[PBEsol] intermetallic CoCu in Pmmn (remark: without LO-TO splitting): highest phonon wavenumber at q = 0 (without LO–TO splitting) = 277 1/cm
[PBE+D3(BJ)-ATM] LiScS₂ (lithium scandium sulfide) in R3̄m, -3% biaxial strain in the (0001) plane, other dimensions held (remark: without LO-TO splitting): highest phonon wavenumber at q = 0 (without LO–TO splitting) = 393 1/cm
[PET-OMat-S (machine-learned potential)] CuPt-type In₀.₅Al₀.₅P (remark: without LO-TO splitting): highest phonon wavenumber at q = 0 (without LO–TO splitting) = 409 1/cm
[PBE] indium trifluoride in Pm3̄m (remark: without LO-TO splitting): highest phonon wavenumber at q = 0 (without LO–TO splitting) = 516 1/cm
[PET-OMat-S (machine-learned potential)] Al2AsSb in P3m1, +1.5% uniaxial strain along [1-100] (remark: without LO-TO splitting): highest phonon wavenumber at q = 0 (without LO–TO splitting) = 342 1/cm
[LDA] ordered GaSe₀.₇₅S₀.₂₅ in P3m1, -3.6% biaxial strain in the (0001) plane (remark: without LO-TO splitting): highest phonon wavenumber at q = 0 (without LO–TO splitting) = 365 1/cm; vs experimental value: unstrained GaSe0.75S0.25 (alloy, P-6m2): highest zone-centre phonon 324.9 cm⁻¹ (300 K, Raman scattering)
[PBEsol] PbSnHf2O6 in P4/mmm (remark: without LO-TO splitting): highest phonon wavenumber at q = 0 (without LO–TO splitting) = 773 1/cm
[PBE] CuAu-type NaBi, at 1.5 GPa (remark: without LO-TO splitting): highest phonon wavenumber at q = 0 (without LO–TO splitting) = 173 1/cm
[PBE] CdZnTe2 in P3m1 (remark: without LO-TO splitting): highest phonon wavenumber at q = 0 (without LO–TO splitting) = 164 1/cm
[PBEsol] α-calcium difluoride (remark: without LO-TO splitting): highest phonon wavenumber at q = 0 (without LO–TO splitting) = 320 1/cm; vs experimental value: highest zone-centre phonon 323 cm⁻¹ (fluorite, single crystal, 300 K, Raman spectroscopy)
[PBEsol] Al₃NO₃ in R3̄m, -1% uniaxial strain along [0001] (remark: without LO-TO splitting): highest phonon wavenumber at q = 0 (without LO–TO splitting) = 878 1/cm
[MACE-MPA-0+D3(BJ) (machine-learned potential)] titanium orthosilicate in F4̄3m (remark: without LO-TO splitting): highest phonon wavenumber at q = 0 (without LO–TO splitting) = 1019 1/cm
[SevenNet-0 (machine-learned potential)] BaLaAlO₄ (barium lanthanum aluminum oxide) in I4mm (remark: without LO-TO splitting): highest phonon wavenumber at q = 0 (without LO–TO splitting) = 548 1/cm
[PBEsol] ordered ZnS₀.₅Se₀.₅ in P3m1, at 0.5 GPa (remark: without LO-TO splitting): highest phonon wavenumber at q = 0 (without LO–TO splitting) = 305 1/cm
[MACE-MPA-0+D3(BJ) (machine-learned potential)] chalcopyrite AgInSe2 in I-42d (remark: without LO-TO splitting): highest phonon wavenumber at q = 0 (without LO–TO splitting) = 204 1/cm; vs experimental value: highest zone-centre phonon 219 cm⁻¹ (single crystal, polarised far-infrared reflectivity at room temperature)
[LDA] cubic hafnium(IV) oxide in Fm3̄m (remark: without LO-TO splitting): highest phonon wavenumber at q = 0 (without LO–TO splitting) = 606 1/cm; vs experimental value: HfO2 (P21/c): highest zone-centre phonon 773 cm⁻¹ (Raman scattering)
[Stillinger-Weber (force field)] ordered W₀.₅Mo₀.₅Se₂, two-dimensional structure, +1.5% uniaxial strain in its plane, at right angles to a shortest lattice vector (remark: without LO-TO splitting): highest phonon wavenumber at q = 0 (without LO–TO splitting) = 392 1/cm
[MACE-MPA-0 (machine-learned potential)] SbAl₃N₄ in P4̄3m (remark: without LO-TO splitting): highest phonon wavenumber at q = 0 (without LO–TO splitting) = 485 1/cm
[rigid-ion Morse (force field)] ordered Ba₀.₂₅Ca₀.₇₅O in C2/m (remark: without LO-TO splitting): highest phonon wavenumber at q = 0 (without LO–TO splitting) = 527 1/cm
[MACE-MPA-0 (machine-learned potential)] chromic iodide, two-dimensional structure (remark: without LO-TO splitting): highest phonon wavenumber at q = 0 (without LO–TO splitting) = 235 1/cm
[PBEsol] In2PAs in P-4m2, +3.6% shear strain between [110] and [001] (remark: without LO-TO splitting): highest phonon wavenumber at q = 0 (without LO–TO splitting) = 300 1/cm
[PBEsol] KZnLaH₆ (potassium zinc lanthanum hydride) in P3m1, +1.5% shear strain between [0001] and [1-100] (remark: without LO-TO splitting): highest phonon wavenumber at q = 0 (without LO–TO splitting) = 1306 1/cm
[PET-MAD-S 1.6 (machine-learned potential)] ordered Sn₀.₃₇₅Si₀.₆₂₅ in P3m1 (remark: without LO-TO splitting): highest phonon wavenumber at q = 0 (without LO–TO splitting) = 454 1/cm
[PET-MAD-S 1.6+D3(BJ) (machine-learned potential)] CuZn2InSe4 in I-42m, at 1 GPa (remark: without LO-TO splitting): highest phonon wavenumber at q = 0 (without LO–TO splitting) = 227 1/cm
[MACE-MPA-0 (machine-learned potential)] TiAlSc₂O₆ (titanium aluminum scandium oxide) in R32 (remark: without LO-TO splitting): highest phonon wavenumber at q = 0 (without LO–TO splitting) = 755 1/cm
[PBE] intermetallic Al₂Cu in P4/mmm (remark: without LO-TO splitting): highest phonon wavenumber at q = 0 (without LO–TO splitting) = 339 1/cm
[PET-OMat-S (machine-learned potential)] intermetallic WMo₂ in P3̄m1 (remark: without LO-TO splitting): highest phonon wavenumber at q = 0 (without LO–TO splitting) = 233 1/cm
[PET-MAD-S 1.6 (machine-learned potential)] dirubidium telluride in P6₃/mmc, at 3 GPa (remark: without LO-TO splitting): highest phonon wavenumber at q = 0 (without LO–TO splitting) = 132 1/cm
[PBEsol] TiCrN₂ (titanium chromium nitride) in Pmm2 (remark: without LO-TO splitting): highest phonon wavenumber at q = 0 (without LO–TO splitting) = 685 1/cm
[rigid-ion Morse (force field)] cubic perovskite barium metastannate, +0.75% uniaxial strain along [110] (remark: without LO-TO splitting): highest phonon wavenumber at q = 0 (without LO–TO splitting) = 669 1/cm; vs experimental value: BaSnO3 (cubic perovskite, Pm-3m): highest zone-centre phonon 723 cm⁻¹ (single crystal, LO3 mode, flux-grown, far-IR spectroscopy)
[PBE] Pb₂TiSnO₆ (lead titanium tin oxide) in P4/mmm (remark: without LO-TO splitting): highest phonon wavenumber at q = 0 (without LO–TO splitting) = 697 1/cm
[r2SCAN] ordered SnCd₀.₅Zn₀.₅O₂ in P4/mmm (remark: without LO-TO splitting): highest phonon wavenumber at q = 0 (without LO–TO splitting) = 274 1/cm